First-principles data

At the GGA-PBEsol level, NbTaAgLiO6 (space group R3, rhombohedral) (remark: doubtful) shows a directionally averaged hole effective mass (harmonic mean) of 1.909 m_0. At the RPBE level, Zn3CuNi2 (space group P4/mmm, tetragonal) (+2% biaxial strain in the (110) plane) shows a DOS near EF (about ±0.2 eV) of 0.424 states/eV per atom, a strain energy Es of 7.126 meV/atom and a mean in-plane normal stress in the tension-positive convention of 4.200 GPa. According to MEAM (force field), B2 CoFe (space group Pm-3m) (-2% biaxial strain in the (001) plane) has a strain energy Es of 3.911 meV/atom and a mean in-plane normal stress in the tension-positive convention of -2.476 GPa. At the PET-OMat-S (machine-learned potential) level, Cu3AsSe4 (space group I-42m, tetragonal) (-1% biaxial strain in the (001) plane) shows a V/N of 22 Å^3/atom. According to GGA-PBEsol, AlIn (space group R-3m, rhombohedral) (at 8 GPa) has a V/N of 19 Å^3/atom. At the DFT-LDA level, cubic TaNaO3 (at 8 GPa) (remark: doubtful) shows an electron band mass of 0.37 m_0. According to GGA-PBE, SnMgSTe (space group P4/mmm, tetragonal) (at 2 GPa) has a DOS near EF (about ±0.2 eV) of 0.103 states/eV per atom. According to GGA-PBE, Co8PrP5 (space group Pmmn, orthorhombic) has an E_form of -0.7 eV atom⁻¹. According to MACE-MPA-0 (machine-learned potential), Zn3CuO4 (space group P3m1, trigonal) has a C44 of 25.58 GPa, a Poisson's ratio (Voigt–Reuss–Hill average) of 0.388, a speed of sound (longitudinal, polycrystalline) of 5.568 km s⁻¹, a polycrystalline transverse sound velocity of 2.381 km s⁻¹ and a Debye temperature from elastic constants of 347.3 K. Experimentally, unstrained FeB (Pnma) has a band gap of 0 eV (a metal, no gap). At the BLYP level, B27 FeB (-1.6% biaxial strain in the (001) plane) shows a calculated bandgap of 0.0 eV. At the GGA-PBE level, CuAu-I ordered GaInAs2 (remark: doubtful) shows a Debye temperature from elastic constants of 261.9 K. At the GGA-PBEsol level, MoTi3Si3Ge (space group Pmm2, orthorhombic) (-2.4% biaxial strain in the (001) plane) shows a DOS near EF (about ±0.2 eV) of 0.615 states/eV per atom, a strain energy Es of 8.537 meV/atom and a mean in-plane normal stress in the tension-positive convention of -3.417 GPa. According to GGA-PBE, Ti4Hf3N7 (space group Immm, orthorhombic) has a DOS near EF (about ±0.4 eV) of 0.390 states/eV per atom. According to PBE0@PBE, AlInPAs (space group Pmm2, orthorhombic) has a calculated min. direct gap of 2.442 eV. At the GGA-PBE level, AuNaO (space group P4/mmm, tetragonal) (remark: doubtful) shows a cell parameter along the c axis of 4.118 Å and a mean Au-site bond distance (CN = 2) of 2.059 Å. At the PET-OMAD-S (machine-learned potential) level, a sheet of CuSnO2 (+0.8% uniaxial strain in its plane, at right angles to a shortest lattice vector) shows a strain energy Es of 0.387 meV/atom and a uniaxial stress (tension positive) of 0.419 N/m. According to LAK, CaMgSn2 (space group P4/mmm) has a DOS near EF (about ±0.2 eV) of 0.399 states/eV per atom. In experiments on CoSe2 (Pa-3), a = 5.86 Å (cP12) and the density is 7.1618 g/cm³ (300 K). At the GGA-PBEsol level, cubic CoSe2 shows a lattice constant a of 5.736 Å, a ρ of 7.635 g/cc, a mean nearest-neighbor separation of 2.371 Å, a smallest first-neighbour distance of selenium of 2.371 Å and a longest Se bond length in the first coordination shell of 2.563 Å. According to GGA-PBEsol, Sn2Si3Ge5 (space group Cm, monoclinic) has a lattice constant a of 13.55 Å, a b-axis length of 4.074 Å, a cell parameter along the c axis of 9.985 Å, a ρ of 4.737 g/cc, a mean nearest-neighbor separation of 2.453 Å and a conventional unit cell angle β of 119.4 °. According to SevenNet-0 (machine-learned potential), CoCuSbP (space group P3m1) has an E_form of -0.2 eV atom⁻¹. According to revPBE, AlInN2 (space group P3m1, trigonal) has an E_form of -0.5 eV atom⁻¹. At the optB88-vdW level, AuCoSn8 (space group C222) shows an E_form of -0.1 eV atom⁻¹. Measurements on GeS0.25Se0.75 (alloy, Pnma) find a band gap of 1.27 eV (nanostructure, diffuse reflectance). According to GW (G₀W₀@PBE), Ge4SSe3 (space group Pm, monoclinic) has a calculated bandgap of 1.2 eV. According to MACE-MPA-0+D3(BJ) (machine-learned potential), Hf3Zr2Se10 (space group P-3m1) (+1% biaxial strain in the (0001) plane) (remark: without LO-TO splitting) has a highest phonon wavenumber at q = 0 (without LO–TO splitting) of 226 cm-1.